Simulation summary

We ran BEEF-vdW on Cs3SbO4 (Imm2) (with the lattice vectors of Cs3BiO4) and found that its computed VBM–CBM gap is 2.6 eV. We ran DFT-HSE06 on TaPt2SSe5 (P3m1) and found that its computed VBM–CBM gap is 0.0 eV. We ran PBE0 on KYHfTiO6 (F-43m) (at 8 GPa) and found that its computed VBM–CBM gap is 4.6 eV. We ran DFT-r2SCAN on Au3AgIn3Sb2 (I-4m2) (-2% biaxial strain in the (110) plane) and found that its computed VBM–CBM gap is 0.0 eV. When AlNbO4 (P21212) ((100) biaxial strain, ε = -0.5%) is calculated with DSH, the computed VBM–CBM gap is 4.6 eV. We ran DFT-HSE06 on ordered Cd0.8Mg0.2S0.2Te0.8 (R3m) and found that its computed VBM–CBM gap is 1.3 eV. We ran DFT-PBEsol on Mo3Pt5 (Pmm2) (+3.6% uniaxial strain along [100]) and found that its computed VBM–CBM gap is 0.0 eV. When Ag2CuAl4 (R3m) ((0001) biaxial strain, ε = -1%) is calculated with TASK, the computed VBM–CBM gap is 0.0 eV. When CrWFe10 (Cm) is calculated with DFT-r2SCAN, the computed VBM–CBM gap is 0.0 eV. When Sn7STe6 (C2/m) is calculated with DFT-PBEsol, the computed VBM–CBM gap is 0.0 eV. When ScZn2SbO6 (R3) is calculated with HSE12s, the computed VBM–CBM gap is 4.8 eV. When LaGa2 (P6/mmm) (uniaxial [1-100] strain of +1%) is calculated with DFT-HSE06, the computed VBM–CBM gap is 0.0 eV. In experiments on unstrained LaGa2 (P6/mmm), the band gap is 0 eV (a metal, no gap). When C2H9N4O4As (Cc) (at p = 0.5 GPa) is calculated with DD-r2SCANH, the computed VBM–CBM gap is 8.6 eV. We ran LAK on Hf3Co3GeSi2 (P-6) and found that its computed VBM–CBM gap is 0.0 eV. We ran HISS on Pt6Ag2Zn (Fmmm) ((001) biaxial strain, ε = +2.4%) and found that its computed VBM–CBM gap is 0.0 eV. When CdTiTeO6 (P-31c) is calculated with DFT-r2SCAN, the computed VBM–CBM gap is 2.8 eV. When SnV2S5Te (P3m1) ((0001) biaxial strain, ε = +0.5%) is calculated with rev-vdW-DF2, the computed VBM–CBM gap is 0.0 eV. When WV3O8 (P2/m) (under +1.2% shear between [010] and [001]) is calculated with SCAN, the computed VBM–CBM gap is 0.0 eV. We ran PBEsol+SOC on Rh5Ni (P-3m1) and found that its computed VBM–CBM gap is 0.0 eV. We ran SCAN on HfSn3S7Se (R3m) ((0001) biaxial strain, ε = -0.8%) and found that its computed VBM–CBM gap is 0.9 eV. When LaF3 (P63/mmc) (+1% uniaxial strain along [0001]) is calculated with GW (G₀W₀@PBEsol), the computed VBM–CBM gap is 10.7 eV. Measurements on unstrained LaF3 (P-3c1) find a band gap of 9.7 eV. We ran DFT-PBEsol on FeSi-type RuSi (P213) and found that its computed VBM–CBM gap is 0.2 eV. When RuSi (P213) is measured, the band gap is 0.31 eV (activated resistivity). When Y2ZnSnO6 (C2/m) (at p = 7.5 GPa) is calculated with GLLB-SC, the computed VBM–CBM gap is 5.1 eV. We ran DFT-HSE06 on Nb2Si2CGe3 (Cmm2) (on the lattice of Pb2Si2CGe3) and found that its computed VBM–CBM gap is 0.0 eV.